| Crystal | Space group | System | Theory | Remark | Result | lab value |
|---|---|---|---|---|---|---|
| InAl3B2P6 | P1 | - | HSE | - | calculated widest band gap in the vicinity of the Fermi level 1.235 eV; calculated ε(lowest unoccupied) − ε(highest occupied) 1.235 eV | - |
| La2Cl5At | Pm | neutral astatine-site vacancy, simulation box of 32 atoms | r²SCAN | - | calculated widest band gap in the vicinity of the Fermi level 2.741 eV; calculated ε(lowest unoccupied) − ε(highest occupied) 0.320 eV | - |
| cation-ordered rock salt lithium orthoniobate | - | arsenic replacing oxygen (next to 5 Li and 1 Nb), 1 in every 16 substituted | HSE | - | calculated widest band gap in the vicinity of the Fermi level 1.611 eV; calculated ε(lowest unoccupied) − ε(highest occupied) 1.557 eV; net spin magnetization integrated over the cell 1 Bohr magnetons; largest single-site spin moment (m_max) 0.447 Bohr magnetons | - |
| SnHgAg2Te4 | I-42m | neutral tellurium-site vacancy, simulation box of 32 atoms | HSE | - | calculated widest band gap in the vicinity of the Fermi level 0.505 eV; calculated ε(lowest unoccupied) − ε(highest occupied) 0.505 eV | - |
| AgNCO | P21/m | - | RS-DDH | - | calculated widest band gap in the vicinity of the Fermi level 5.537 eV; calculated ε(lowest unoccupied) − ε(highest occupied) 5.537 eV | - |
| MoWBa2O8 | I-4 | - | TASK | - | calculated widest band gap in the vicinity of the Fermi level 5.276 eV; calculated ε(lowest unoccupied) − ε(highest occupied) 5.276 eV | - |
| GaInSTe | - | nanosheet | HISS | - | calculated widest band gap in the vicinity of the Fermi level 1.152 eV; calculated ε(lowest unoccupied) − ε(highest occupied) 1.152 eV | - |
| LaMgNaTeO6 | P21/m | - | WC | - | calculated widest band gap in the vicinity of the Fermi level 2.886 eV; calculated ε(lowest unoccupied) − ε(highest occupied) 2.886 eV | - |
| SrSe2 | C2/c | bismuth replacing selenium, 1 in every 16 substituted | r²SCAN | - | calculated widest band gap in the vicinity of the Fermi level 1.080 eV; calculated ε(lowest unoccupied) − ε(highest occupied) 0.000 eV | - |
| epsilon-InSe | P-6m2 | Co substituting for In (site 2 of 2), 1 in 16 | DD-r2SCANH | - | calculated widest band gap in the vicinity of the Fermi level 0.685 eV; calculated ε(lowest unoccupied) − ε(highest occupied) 0.371 eV; net spin magnetization integrated over the cell 2 Bohr magnetons; largest single-site spin moment (m_max) 2.386 Bohr magnetons | undoped InSe (P-6m2): band gap = 1.31 eV (4 K, near-band-edge photoluminescence peak) |
| 24R-silicon carbide | - | gallium replacing silicon (site 3 of 8), with 12.5% gallium | r²SCAN | doubtful: the cells may be in different spin or electronic states, so their differences needn't come from the stated change | calculated widest band gap in the vicinity of the Fermi level 0.700 eV | undoped SiC (24R, R3m): band gap = 2.73 eV (8 K, exciton energy gap) |
| Cs2CaCd2Te4 | P-1 | Rb substituting for Cs, 1 in 8 | GGA-PBEsol | - | calculated widest band gap in the vicinity of the Fermi level 1.498 eV; calculated ε(lowest unoccupied) − ε(highest occupied) 1.498 eV | - |
| In3BN4 | P63mc | Ga substituting for B, 25% Ga | HSE | - | calculated widest band gap in the vicinity of the Fermi level 1.102 eV; calculated ε(lowest unoccupied) − ε(highest occupied) 1.102 eV | - |
| LuH2O2Cl | Pnma | sulfur replacing oxygen (site 1 of 2), 1 in every 16 substituted | TASK | - | calculated widest band gap in the vicinity of the Fermi level 5.680 eV; calculated ε(lowest unoccupied) − ε(highest occupied) 5.680 eV | - |
| CsPH | P1 | potassium replacing cesium (10-fold site), 1 in every 12 substituted | DD-r2SCANH | - | calculated widest band gap in the vicinity of the Fermi level 3.853 eV; calculated ε(lowest unoccupied) − ε(highest occupied) 3.853 eV | - |
| tetradymite-type Sb2SeTe2 | R-3m | Al substituting for Sb, 7.14% Al | LMBJ | - | calculated widest band gap in the vicinity of the Fermi level 0.610 eV; calculated ε(lowest unoccupied) − ε(highest occupied) 0.610 eV | undoped Sb2SeTe2 (R-3m): band gap = 0.34 eV (296 K, optical transmission) |
| Rb2NaLiTe2 | P-4m2 | - | GW (G0W0 from PBE) | - | calculated widest band gap in the vicinity of the Fermi level 3.322 eV; calculated ε(lowest unoccupied) − ε(highest occupied) 3.322 eV | - |
| SrTa2O6 | Pnma | Ag substituting for Sr, 1 in 4 | HISS | - | calculated widest band gap in the vicinity of the Fermi level 2.578 eV; calculated ε(lowest unoccupied) − ε(highest occupied) 2.172 eV; net spin magnetization integrated over the cell 1 Bohr magnetons; largest single-site spin moment (m_max) 0.572 Bohr magnetons | undoped SrTa2O6 (Pnma): band gap = 4.4 eV (powder, diffuse-reflection absorption spectroscopy) |
| thallium aluminum molybdate | P-3m1 | - | r2SCAN+rVV10 | - | calculated widest band gap in the vicinity of the Fermi level 4.332 eV; calculated ε(lowest unoccupied) − ε(highest occupied) 4.332 eV | - |
| LiSb3O8 | P21/c | neutral interstitial oxygen, simulation box of 48 atoms | TASK | - | calculated widest band gap in the vicinity of the Fermi level 2.173 eV; calculated ε(lowest unoccupied) − ε(highest occupied) 2.173 eV | - |
| Ni3PtO6 | R3 | neutral antisite platinum on the nickel sublattice (site 3 of 3), simulation box of 40 atoms | HSE | - | calculated widest band gap in the vicinity of the Fermi level 1.180 eV; calculated ε(lowest unoccupied) − ε(highest occupied) 0.181 eV; net spin magnetization integrated over the cell 0.000 Bohr magnetons; largest single-site spin moment (m_max) 1.738 Bohr magnetons | - |
| Al2B4N5As | R3 | - | HSE | - | calculated widest band gap in the vicinity of the Fermi level 4.369 eV; calculated ε(lowest unoccupied) − ε(highest occupied) 4.369 eV | - |
| SnSe5 | C2/m | - | HISS | - | calculated widest band gap in the vicinity of the Fermi level 1.081 eV; calculated ε(lowest unoccupied) − ε(highest occupied) 1.081 eV | - |
| HfCaSiO5 | C2/c | - | HSE | - | calculated widest band gap in the vicinity of the Fermi level 6.677 eV; calculated ε(lowest unoccupied) − ε(highest occupied) 6.677 eV | - |
| ZnCd5Se5Te | Pmm2 | neutral cadmium-site vacancy (site 3 of 5), simulation box of 24 atoms | HSE | - | calculated widest band gap in the vicinity of the Fermi level 1.800 eV; calculated ε(lowest unoccupied) − ε(highest occupied) 1.800 eV | - |
| aluminum tetraoxycarbide | Cmc21 | silver replacing aluminum (site 1 of 3), 1 in every 24 substituted | M06-SX | - | calculated widest band gap in the vicinity of the Fermi level 3.091 eV | - |
| In3Ga2AlSb6 | P2 | neutral In vacancy (site 1 of 2), 24-atom cell | HSE | - | calculated widest band gap in the vicinity of the Fermi level 0.317 eV; calculated ε(lowest unoccupied) − ε(highest occupied) 0.000 eV | - |
| SnGeSi6 | Pmm2 | - | HSE | - | calculated widest band gap in the vicinity of the Fermi level 0.796 eV; calculated ε(lowest unoccupied) − ε(highest occupied) 0.796 eV | - |
| In2Ga5As6Sb | Cm | neutral H interstitial, 42-atom cell | HSE | - | calculated widest band gap in the vicinity of the Fermi level 0.456 eV; calculated ε(lowest unoccupied) − ε(highest occupied) 0.000 eV | - |
| Hf2ZrS4Se2 | P3m1 | neutral S interstitial, 36-atom cell | r²SCAN | - | calculated widest band gap in the vicinity of the Fermi level 0.876 eV; calculated ε(lowest unoccupied) − ε(highest occupied) 0.876 eV | - |
| AlPSSe3 | P1 | bromine replacing sulfur, 1 in every 8 substituted | r2SCAN0 | - | calculated widest band gap in the vicinity of the Fermi level 2.311 eV; calculated ε(lowest unoccupied) − ε(highest occupied) 2.311 eV; net spin magnetization integrated over the cell 1 Bohr magnetons; largest single-site spin moment (m_max) 0.292 Bohr magnetons | - |
| Sn2Ba3O7 | I4/mmm | niobium replacing tin, 1 in every 4 substituted | HSE | - | calculated widest band gap in the vicinity of the Fermi level 3.164 eV; calculated ε(lowest unoccupied) − ε(highest occupied) 0.151 eV; net spin magnetization integrated over the cell 1 Bohr magnetons; largest single-site spin moment (m_max) 0.532 Bohr magnetons | - |